DFT results

* Cl6 Li1 Na2 Sc1 [R3, #146], V_Na⁰ defect (site 2 of 2), cell size N_atoms = 40: DD-RSH-CAM (remark: doubtful: the k-mesh, or the interpolation on it, may be too coarse) calculated maximum bandgap in the neighbourhood of the Fermi energy 6.444 eV
* Al3 As6 Ga2 In1 [R3, #146], P_As defect (site 2 of 4), 1 of 24 replaced: HSE06 calculated maximum bandgap in the neighbourhood of the Fermi energy 1.647 eV, calculated E_LUMO − E_HOMO 1.647 eV
* Li2 Ni1 O3 [C2/m, #12], Cu_Ni defect, 1 of 8 replaced: RS-DDH calculated maximum bandgap in the neighbourhood of the Fermi energy 1.672 eV, calculated E_LUMO − E_HOMO 1.672 eV, total magnetization of the cell 1 μ_B, maximum local spin moment 0.472 μ_B
* Bi2 O9 Si3 [P6_3/m, #176], Sb_Bi defect, 1 of 4 replaced: r²SCAN calculated maximum bandgap in the neighbourhood of the Fermi energy 4.347 eV, calculated E_LUMO − E_HOMO 4.347 eV
* ordered AlP0.5As0.25Sb0.25 [Amm2, #38], As_Sb⁰ defect, cell size N_atoms = 48: M08-SO calculated maximum bandgap in the neighbourhood of the Fermi energy 3.013 eV, calculated E_LUMO − E_HOMO 3.013 eV
* ZnCrAlS4 [Imma], neutral Cr-on-Al antisite, 28-atom cell: HSE06 calculated maximum bandgap in the neighbourhood of the Fermi energy 2.081 eV, calculated E_LUMO − E_HOMO 2.081 eV, total magnetization of the cell 15 μ_B, maximum local spin moment 2.967 μ_B
* Fr1 In1 O2 [I-42d, #122], V_O⁰ defect, cell size N_atoms = 32: HSE06 calculated maximum bandgap in the neighbourhood of the Fermi energy 2.542 eV, calculated E_LUMO − E_HOMO 2.542 eV
* ordered Mg1.5Zn0.5SnO4 [Imm2, #44], Zn_Mg⁰ defect (4-fold site), cell size N_atoms = 28: mBEEF calculated maximum bandgap in the neighbourhood of the Fermi energy 3.104 eV, calculated E_LUMO − E_HOMO 3.104 eV
* cubic strontium titanium oxide [Pm-3m, #221], Br_O defect, 1 of 24 replaced: r²SCAN+rVV10 calculated maximum bandgap in the neighbourhood of the Fermi energy 2.150 eV, calculated E_LUMO − E_HOMO 0.000 eV [experimental value: undoped SrTiO3 (Pm-3m): band gap 3.2 eV (298 K)]
* Al1 O4 W1 [C2/m, #12], Re_Al defect, 1 of 8 replaced: DD-RSH-CAM (remark: doubtful: the cells may differ in a second way, such as a distortion that only some of them made, so their differences needn't come from the stated change) calculated maximum bandgap in the neighbourhood of the Fermi energy 1.838 eV, calculated E_LUMO − E_HOMO 0.000 eV
* Cl3 Cs2 I3 Zr1 [Fmm2, #42], Te_Cl defect (site 2 of 2), doped with 16.7% tellurium: SOGGA (remark: doubtful) calculated maximum bandgap in the neighbourhood of the Fermi energy 0.912 eV
* ordered In0.6Al0.4P [Cm, #8], V_In⁰ defect (site 2 of 3), cell size N_atoms = 30: HISS calculated maximum bandgap in the neighbourhood of the Fermi energy 1.151 eV, calculated E_LUMO − E_HOMO 0.742 eV, total magnetization of the cell 3 μ_B, maximum local spin moment 0.481 μ_B [experimental value: In0.6Al0.4P (alloy, P63mc): band gap 2.23 eV (nanostructure, 300 K, photoluminescence)]
* stannite Cu2CdSnS4 [I-42m], I substituting for S, 1 in 16: HSE06 calculated maximum bandgap in the neighbourhood of the Fermi energy 0.741 eV, calculated E_LUMO − E_HOMO 0.000 eV [experimental value: undoped Cu2CdSnS4 (tetragonal, I-42m): band gap 1.4 eV]
* In1 Na3 O8 P2 [C2/m, #12], Si_P defect, 1 of 8 replaced: r²SCAN calculated maximum bandgap in the neighbourhood of the Fermi energy 3.669 eV, calculated E_LUMO − E_HOMO 0.611 eV
* HfO2 (hafnium dioxide) [Pca2_1, #29]: HISS calculated maximum bandgap in the neighbourhood of the Fermi energy 6.960 eV, calculated E_LUMO − E_HOMO 6.960 eV [experimental value: HfO2 (monoclinic, P21/c): band gap 5.8 eV]
* Ga7Te10 [R32], Co substituting for Te (site 2 of 5), 1 in 20: HISS calculated maximum bandgap in the neighbourhood of the Fermi energy 1.041 eV, calculated E_LUMO − E_HOMO 1.041 eV, total magnetization of the cell 1 μ_B, maximum local spin moment 1.578 μ_B
* AgBO2 [C2/m], neutral O vacancy (site 1 of 2), 32-atom cell: HSE06 calculated maximum bandgap in the neighbourhood of the Fermi energy 2.484 eV, calculated E_LUMO − E_HOMO 2.484 eV
* MgBeSn2P4 [I-4], Zn substituting for Mg, 1 in 4: DD-RSH-CAM calculated maximum bandgap in the neighbourhood of the Fermi energy 1.880 eV, calculated E_LUMO − E_HOMO 1.880 eV
* In3Al2NP4 [Cm], Ge substituting for Al (next to 4 P), 1 in 6: HSE06 calculated maximum bandgap in the neighbourhood of the Fermi energy 0.228 eV, calculated E_LUMO − E_HOMO 0.000 eV
* CaTi2O4-type magnesium aluminium oxide, C_O defect (next to 3 Al), doped with 6.25% carbon: AM05 calculated maximum bandgap in the neighbourhood of the Fermi energy 2.314 eV, calculated E_LUMO − E_HOMO 0.000 eV
* LiNbCoAl [F-43m]: DD-RSH-CAM calculated maximum bandgap in the neighbourhood of the Fermi energy 0.548 eV, calculated E_LUMO − E_HOMO 0.548 eV
* Ag1 Cl6 Ta1 [R-3, #148]: revM06 calculated maximum bandgap in the neighbourhood of the Fermi energy 4.966 eV, calculated E_LUMO − E_HOMO 4.966 eV
* Al6 Cd4 O12 Te1 [I-43m, #217], Cd_i⁰ defect, cell size N_atoms = 46: HSE06 calculated maximum bandgap in the neighbourhood of the Fermi energy 2.338 eV, calculated E_LUMO − E_HOMO 1.848 eV
* ScInN2 [C2/c]: HSE06 calculated maximum bandgap in the neighbourhood of the Fermi energy 2.796 eV, calculated E_LUMO − E_HOMO 2.796 eV
* ordered PbS0.25Se0.75 [P-1, #2], Te_S defect, 1 of 4 replaced: r²SCAN calculated maximum bandgap in the neighbourhood of the Fermi energy 0.677 eV, calculated E_LUMO − E_HOMO 0.677 eV
* ordered ZrBr1.5Cl1.5 [P-62m, #189], Se_Br defect, 1 of 9 replaced: HSE06+D3(BJ) (remark: doubtful) calculated maximum bandgap in the neighbourhood of the Fermi energy 0.473 eV
* As1 Ca1 P2 [P-1, #2], V_P⁰ defect (3-fold site), cell size N_atoms = 32: HSE06 calculated maximum bandgap in the neighbourhood of the Fermi energy 0.318 eV, calculated E_LUMO − E_HOMO 0.000 eV
* orthorhombic magnesium germanium nitride, Bi_Mg defect, doped with 12.5% bismuth: HISS (remark: doubtful) calculated maximum bandgap in the neighbourhood of the Fermi energy 1.520 eV [experimental value: MgGeN2 (Pna21): band gap 4.28 eV (film, optical transmittance)]
* ε-gallium monoselenide, C_Se defect (site 1 of 2), 1 of 16 replaced: LDA calculated maximum bandgap in the neighbourhood of the Fermi energy 0.412 eV, calculated E_LUMO − E_HOMO 0.179 eV [experimental value: undoped GaSe (P-6m2): band gap 1.94 eV (band-edge photoluminescence peak)]
* Tl2Au4S3 [Pmmn], neutral S-on-Au antisite (site 1 of 2), 36-atom cell: HSE06 calculated maximum bandgap in the neighbourhood of the Fermi energy 1.028 eV, calculated E_LUMO − E_HOMO 0.631 eV, total magnetization of the cell 1 μ_B, maximum local spin moment 0.270 μ_B [experimental value: undoped Tl2Au4S3 (phase not stated): band gap 1.63 eV (direct)]
* ordered CsNa0.5Li1.5As [Pm, #6], V_Li⁰ defect (next to 3 As, 1 Li and 2 Na), cell size N_atoms = 32: HSE06 calculated maximum bandgap in the neighbourhood of the Fermi energy 1.134 eV, calculated E_LUMO − E_HOMO 0.000 eV
* Mn1 O6 V2 Zr1 [R3, #146], H_i⁰ defect, cell size N_atoms = 40: HISS (remark: doubtful) calculated maximum bandgap in the neighbourhood of the Fermi energy 1.890 eV